1. Ba₂Sb₃Sr₂ [C2/m]: r2SCAN+rVV10 calculated logarithmic volume derivative of the minimum direct bandgap 1.63 eV, K 27.7 GPa
2. Be₃Fe₄O₁₂SeSi₃ [P2]: r2SCAN+U calculated logarithmic volume derivative of the minimum direct bandgap 1.15 eV, volume dependence of the magnetic moment, ∂ln m/∂ln V 0.06, K 127 GPa
3. TlNdMo2O8 [P4/nnc]: DFT-r2SCAN (remark: 4f levels left out) calculated logarithmic volume derivative of the minimum direct bandgap 6.40 eV, K 51.6 GPa
4. IrS₄Ta [Pmn2₁]: r2SCAN+rVV10 calculated logarithmic volume derivative of the minimum direct bandgap 1.58 eV, K 35.2 GPa
5. Ba₂Ca₃Sb₄ [P2₁/c]: r2SCAN+rVV10 calculated logarithmic volume derivative of the minimum direct bandgap 2.67 eV, K 35.9 GPa
6. Pb₃SnTe₄ [Pmn2₁]: r2SCAN+rVV10 calculated logarithmic volume derivative of the minimum direct bandgap 1.06 eV, K 19.1 GPa
7. AuCrS₂ [R3m]: DFT-r2SCAN calculated logarithmic volume derivative of the minimum direct bandgap -0.91 eV, volume dependence of the magnetic moment, ∂ln m/∂ln V 0.50, K 88.5 GPa
8. FeGeOS [P2₁2₁2₁]: DFT-r2SCAN calculated logarithmic volume derivative of the minimum direct bandgap 1.21 eV, volume dependence of the magnetic moment, ∂ln m/∂ln V 0.18, K 45.5 GPa
9. BiO₄P [P2₁/m]: DFT-r2SCAN calculated logarithmic volume derivative of the minimum direct bandgap 1.55 eV, K 55.4 GPa; vs experimental value: BiO4P (P21/c): bulk modulus = 117 GPa (high-pressure powder X-ray diffraction)
10. Ag₂GaScSe₄ [I4̄]: r2SCAN+rVV10 calculated logarithmic volume derivative of the minimum direct bandgap -2.16 eV, K 57.8 GPa
11. Al₂GeH₂O₆ [C2/c]: DFT-r2SCAN calculated logarithmic volume derivative of the minimum direct bandgap -6.49 eV, K 125 GPa
12. Ho₂Te₃ [Fddd]: r2SCAN+rVV10 (remark: 4f levels left out) calculated logarithmic volume derivative of the minimum direct bandgap 4.95 eV, K 37.0 GPa